Calculated properties

r2SCAN+rVV10 gives LiMoNS in Cm a volume per atom of 12 Å3/atom.
r²SCAN gives CsLi₃Zn₂Se₄ in #164 a volume per atom of 23 Å3/atom.
GGA-PBE gives PuSnAsP in #129 a volume per atom of 24 Å3/atom.
r²SCAN predicts that CsYF₃ in #221 has a volume per atom of 20 Å3/atom.
r²SCAN gives SrHg₂ in #191 a volume per atom of 29 Å3/atom. Experimentally, it has a volume of 27.13 Å³/atom (diffraction).
r²SCAN gives Nb6GaSn in Pm-3 a volume per atom of 18 Å3/atom.
r²SCAN gives CuMoO₄ in #84 a volume per atom of 23 Å3/atom. In experiments on CuMoO4 (P-1), the volume is 11.13 Å³/atom (diffraction).
GGA-PBE predicts that KAgF₃ in #62 has a volume per atom of 17 Å3/atom. In the lab, it shows a volume of 16.09 Å³/atom (293 K, diffraction).
r²SCAN predicts that β-Na₃AlF₆ in #71 has a volume per atom of 12 Å3/atom. When Na3AlF6 (P21/c) is measured, the volume is 11.75 Å³/atom (diffraction).
GGA-PBE predicts that beta-LuAlB₄ has a volume per atom of 10 Å3/atom. As measured, it has a volume of 9.88 Å³/atom (298 K, diffraction).
r²SCAN predicts that PbCuNiF6 in P21 has a volume per atom of 14 Å3/atom.
r²SCAN gives Cs₂TlSbI₆ in #148 a volume per atom of 49 Å3/atom.
r2SCAN+U gives Ba₂FeGe₂O₇ in #113 a volume per atom of 17 Å3/atom.
r²SCAN gives zeta-Nb₂O₅ a volume per atom of 12 Å3/atom. Measurements on it find a volume of 11.91 Å³/atom (diffraction).
r2SCAN+rVV10 predicts that Cs2ScInI6 in Fm-3m has a volume per atom of 45 Å3/atom.
r²SCAN predicts that Lu₂FeS₄ in #227 has a volume per atom of 22 Å3/atom. In experiments on Lu2FeS4 (Fd-3m), the volume is 22.54 Å³/atom (diffraction).
r²SCAN predicts that delta-LiV2O5 in Cmcm has a volume per atom of 12 Å3/atom. In the lab, it shows a volume of 12.53 Å³/atom (diffraction).
r2SCAN+U predicts that LiNiP₃O₉ in #146 has a volume per atom of 14 Å3/atom.
rev-vdW-DF2 predicts that SnGeTe₂ in #31 has a volume per atom of 30 Å3/atom.
r²SCAN gives Cs₂BeCl₄ in #11 a volume per atom of 33 Å3/atom.
GGA-PBE predicts that NiS in #84 has a volume per atom of 15 Å3/atom. In the lab, NiS (R3m) shows a volume of 13.96 Å³/atom (diffraction).
r²SCAN gives RaAc2AgO5 in P4/mbm a volume per atom of 18 Å3/atom.
r²SCAN gives ScNiGe in #194 a volume per atom of 15 Å3/atom.
r²SCAN predicts that SrEuNBr in #10 has a volume per atom of 24 Å3/atom.